Simulation summary

compound, space group, system, theory, remark, highest phonon wavenumber at q = 0 (without LO–TO splitting) [cm^-1], observed
ZrSnS3Se, "P3m1, No. 156", -, r²SCAN+rVV10, without LO-TO splitting, 341, -
Nb3CrC4, "Pm-3m, No. 221", +2% biaxial strain in the (001) plane, PET-OMat-S (machine-learned potential), without LO-TO splitting, 580, -
NbAl2C2, "R-3m, No. 166", -, HSE, without LO-TO splitting, 637, -
K2ZnZrS4, "P2/m, No. 10", -, PET-MAD-S 1.6 (machine-learned potential), without LO-TO splitting, 328, -
Cu2CdSnTe4, "I-42m, No. 121", +0.8% uniaxial strain along [001], GGA-PBEsol, without LO-TO splitting, 184, "unstrained Cu2CdSnTe4 (I-42m): highest zone-centre phonon 196 cm⁻¹ (powder, Raman)"
Ag2Rh3Zn, P4/mmm, on the lattice of Ag2Cu3Zn, r²SCAN, without LO-TO splitting, 278, -
Y2Sc2Se3S, "Pm, No. 6", -1% biaxial strain in the (001) plane, GGA-PBEsol, without LO-TO splitting, 338, -
CaCdBr2, R-3m, -, GGA-PBEsol, without LO-TO splitting, 239, -
In4GaAsSb4, "Imm2, No. 44", +1.2% biaxial strain in the (001) plane, PET-OMat-S (machine-learned potential), without LO-TO splitting, 191, -
LaRh2B2N, "I4/mmm, No. 139", -, PET-OMAD-S (machine-learned potential), without LO-TO splitting, 1128, -
CaLiScIn, "F-43m, No. 216", on the lattice of CaMgScIn, PET-OMAD-S (machine-learned potential), without LO-TO splitting, 258, -
CdZn4S2Te3, R3m, -, SevenNet-l3i5 (machine-learned potential), without LO-TO splitting, 283, -
SiGe3, "I-42d, No. 122", -, GGA-PBEsol, without LO-TO splitting, 392, -
AgCu2PS4, "Pmn21, No. 31", -, GGA-PBEsol, without LO-TO splitting, 493, -
ScInS3, "P21/m, No. 11", +0.75% uniaxial strain along [010], rVV10, without LO-TO splitting, 355, -
L12 Pt3In, -, -, SG4, without LO-TO splitting, 190, -
CdLa3O, "Pm-3m, No. 221", +1% uniaxial strain along [110], HSE12s, without LO-TO splitting, 338, -
V2Ni, Fmmm, +1% biaxial strain in the (010) plane, MEAM (force field), doubtful: it relaxed to a cell whose proportions differ from the given one's by over 8%; without LO-TO splitting, 324, -
SrPb2Bi, "P4/mmm, No. 123", +1.6% biaxial strain in the (110) plane, vdW-DF-C09, doubtful: the differences between the cells may be largely numerical noise or rounding; without LO-TO splitting, 133, -
Ga2PbBr6, R3, -, rVV10, without LO-TO splitting, 292, -
Nb2WSi6, "C222, No. 21", -, GGA-PBEsol, without LO-TO splitting, 422, -
chalcopyrite AgInTe2, -, +0.75% uniaxial strain along [110], HSE, without LO-TO splitting, 165, unstrained AgInTe2 (I-42d): highest zone-centre phonon 168 cm⁻¹ (far-infrared reflectivity)
Zr2PbGeS6Se2, Cm, -0.5% biaxial strain in the (100) plane, r²SCAN+D3(BJ), without LO-TO splitting, 532, -
Rb2YSbTe4, "P2/m, No. 10", -, r²SCAN, without LO-TO splitting, 169, -
Sr2MgSb2, "Cmc21, No. 36", -2.4% uniaxial strain along [001], r²SCAN, without LO-TO splitting, 252, -
Li5PS, "P4/mmm, No. 123", "+1.6% uniaxial strain along [001], other dimensions held", r²SCAN, without LO-TO splitting, 479, -
RaCd2Sb2, "P-3m1, No. 164", on the lattice of RaCd2As2, r²SCAN, without LO-TO splitting, 174, -
Ag5Cu, "P-3m1, No. 164", -, GGA-PBEsol, without LO-TO splitting, 211, -
YScSe2, "R3m, No. 160", -, HSE, without LO-TO splitting, 254, -
Ga3AlP2As2, Cmm2, -, PET-OMAD-S (machine-learned potential), without LO-TO splitting, 408, -
LaAuZn2Ga, "Imm2, No. 44", -, GGA-PBEsol, without LO-TO splitting, 224, -
Mg2Zn2S3Se, "P3m1, No. 156", +2% uniaxial strain along [11-20], r²SCAN, without LO-TO splitting, 386, -